Formula & Symmetry & Case & Method & Remark & Result & experiment \\
\hline
alpha-magnesium silver antimonide & - & - & r²SCAN & - & mass density 6.29 g/cm³; formation energy with respect to competing phases 24 meV atom⁻¹; atomisation energy per atom 2.63 eV per atom & - \\
2H-SiC & P63mc & (10-10) surface & r²SCAN & - & ionization potential (IP) 5.8 eV & SiC (cubic, F-43m): ionisation energy 7 eV (photoemission threshold) \\
orthorhombic AgZn$_{2}$BO$_{4}$ & Pmn2$_{1}$ & - & HSE06 & - & computed direct band gap 3.11 eV; bandgap calculated with spin–orbit coupling (SOC) 2.41 eV & - \\
GeSiTe3 & P-31m & (10-13) surface & r²SCAN & - & surface energy per unit area 0.1 J m-2 & - \\
tetragonal yttrium nickel arsenide (YNi$_{2}$As$_{2}$) & P4/nmm & (112) facet & RPBE & - & E$_{ad}$ of H using RPBE -0.53 eV; E$_{ad}$ of Cl using RPBE -1.54 eV; ΔE_H* − ΔE_Cl* (RPBE) 1.02 eV & - \\
quadruple perovskite Cu$_{3}$Mn$_{4}$ThO$_{12}$ & - & - & r²SCAN & - & ΔH$_{f}$ -2.0 eV per atom & - \\
orthorhombic Li$_{3}$GaSiO$_{5}$ & Pna2$_{1}$ & - & HSE06 & - & computed direct band gap 5.89 eV & - \\
rhombohedral barium zirconium oxide (Ba$_{2}$Zr$_{7}$O$_{16}$) & R$\bar{3}$ & - & a fit to the RPA's screening (on r²SCAN's bands) & - & screening wave vector 1.43 Å⁻¹ & - \\
Mg4Nb2O9 & P-3c1 & - & r²SCAN & - & mass density 4.41 g/cm³; formation energy with respect to competing phases -15 meV atom⁻¹; atomisation energy per atom 6.01 eV per atom & - \\
tetragonal intermetallic TiW$_{7}$ & P4/mmm & - & r²SCAN & - & average volume per atom 16 Å3/atom & - \\
tetragonal palladium gold antimonide (Pd$_{5}$Au$_{2}$Sb) & I4/mmm & - & r²SCAN & - & average volume per atom 16 Å3/atom & - \\
tetragonal intermetallic NdAuGa$_{3}$ & I4mm & (112) facet & RPBE & - & E$_{ad}$ of H using RPBE -0.01 eV & - \\
Zn3WN4 & Pmn21 & (010) surface & r²SCAN+rVV10 & - & semilocal EA 2.79 eV; semilocal ionization energy 5.76 eV & - \\
AgSnF6 & P-1 & - & HSE06 & - & computed direct band gap 2.97 eV & - \\
orthorhombic tantalum niobium carbide (TaNb$_{4}$C$_{5}$) & Immm & - & r²SCAN & - & K$_{0}$ 318 GPa & - \\
tetragonal Cs$_{2}$K$_{2}$OCl$_{2}$ & I4/mmm & - & r²SCAN+rVV10 & - & G 5 GPa; Young's modulus 15 GPa & - \\
orthorhombic hafnium zirconium nitride (HfZr$_{2}$N$_{4}$) & Pnma & carriers: holes & HSE06 with spin-orbit coupling where it matters, averaged at 300 K, over all directions & - & average effective mass of holes with the HSE06 hybrid functional 1.03 mₑ & - \\
cubic lanthanum arsenide (La$_{4}$As$_{3}$) & I$\bar{4}$3d & face: (1 0 0) & r²SCAN+rVV10, with faces that a learned potential relaxed and DFT didn't & - & formation energy of a 5 nm nanoparticle from MLIP-relaxed slabs (no DFT relaxation) -1.313 eV per atom & - \\
rhombohedral Bi$_{4}$Te$_{3}$S$_{3}$ & R$\bar{3}$m & - & r²SCAN+rVV10 & - & computed direct band gap 0.68 eV & Bi2Te1.5S1.5 (alloy, R-3m): band gap 0.2 eV (ARPES at 10-80 K) \\
Sc3P2S & Immm & - & r²SCAN & - & G 74 GPa; Young's modulus 180 GPa & - \\
monoclinic barium bismuth oxide (Ba$_{2}$Bi$_{2}$O$_{5}$) & P2$_{1}$/c & Na atom occupying a Bi lattice site (Na$_{Bi}$) & the study of a defect (r²SCAN, against HSE06's band edges, with one trapped carrier's self-interaction removed) & - & energy of formation of the defect with the Fermi energy at the gap centre, in the growth limit that favours it 1.32 eV & - \\
tetragonal titanium zinc germanide (TiZn$_{2}$Ge) & P4/mmm & - & r²SCAN & - & computed energy band gap 0.0 eV & - \\
rhombohedral bismuth cadmium oxide (Bi$_{3}$Cd$_{5}$O$_{12}$) & R$\bar{3}$ & - & r²SCAN & - & average volume per atom 15 Å3/atom & - \\
tetragonal intermetallic Ta$_{2}$NbAu$_{2}$ & I4/mmm & single copper impurity atom & r²SCAN & - & solution energy of Cu 0.10 eV; Cu solution enthalpy at saturation 0.14 eV; ΔV$_{rel}$(Cu) -4.7 Å3; ΔH$_{sol}$(saturation) − ΔH$_{sol}$(elemental reference) 0.04 eV & - \\
RhZr7Ge8O32 & I-4 & - & r²SCAN & the magnetic order is undecided & maximum magnetic moment on an individual atom 1.76 μ_B; net magnetization 0.07 T; energetic preference for ferromagnetism over the lowest-lying alternative ordering -0.1 meV per magnetic atom & - \\
cubic scandium ruthenium antimonide (ScRu$_{2}$Sb) & Fm$\bar{3}$m & - & r²SCAN+rVV10 & - & G 119 GPa; Young's modulus 299 GPa & - \\
tetragonal nickel zirconium nitride (NiZr$_{2}$N$_{2}$) & I4/mmm & - & r²SCAN & - & mass density 7.41 g/cm³; formation energy with respect to competing phases 2 meV atom⁻¹; atomisation energy per atom 6.68 eV per atom; total DOS at the Fermi energy 0.40 per eV per atom & - \\
rhombohedral silver chromium diselenide (AgCrSe$_{2}$) & R3m & - & r²SCAN+rVV10 & - & maximum magnetic moment on an individual atom 2.91 μ_B; net magnetization 0.00 T; energetic preference for ferromagnetism over the lowest-lying alternative ordering -2 meV per magnetic atom & ordered moment 2.58 μB (layered R3m, ordered Ag, for Cr, 1.5 K, neutron powder diffraction), saturation moment per atom 0.7 μB (hexagonal delafossite-type, polar R3m, single crystal, in a saturating field, pulsed-field magnetization) \\
tetragonal Ti$_{6}$CN$_{2}$ & P4$_{2}$/mnm & single zirconium impurity atom & r²SCAN & - & solution energy of Zr 0.48 eV; Zr solution enthalpy at saturation 0.54 eV; ΔV$_{rel}$(Zr) 6.2 Å3 & - \\
perovskite gadolinium orthogallate & - & - & PBE0 & - & magnetic moment 0.0 Bohr magnetons per atom & - \\
triclinic intermetallic ZrFe$_{15}$Pt$_{40}$ & P1 & - & r²SCAN & - & magnetic moment 1.1 Bohr magnetons per atom & - \\
orthorhombic niobium silicide (NbSi) & Pnma & (210) facet & RPBE & on (210), next to Nb and Si & dissociative adsorption barrier of gas-phase N$_{2}$ (RPBE) 1.89 eV; activation barrier E$_{a}$ for N$_{2}$(ads) dissociation calculated with the RPBE functional 2.19 eV; RPBE energy of the N$_{2}$ dissociation transition state relative to the gas-phase molecule and clean surface 1.886 eV; RPBE energy of N$_{2}$ fragments coadsorbed on neighboring sites 0.07 eV & - \\